{"formula": "Sr3Zn3Ga", "sg": "P-1", "xc": "HISS", "D(E) averaged from about 0.4 eV below to about 0.4 eV above E_F [states/eV per atom]": 0.522}
{"formula": "orthorhombic ZnSrO2(100) surface", "sg": "Pnma, No. 62", "case": "film thickness 14.5 Å", "xc": "r2SCAN", "remark": "doubtful: the cells may differ in a second way, such as a distortion that only some of them made, so their differences needn't come from the stated change", "calculated direct band gap [eV]": 1.364, "experimental value": "ZnSrO2 (Pnma): band gap 3.95 eV (nanostructure, optical absorption edge)"}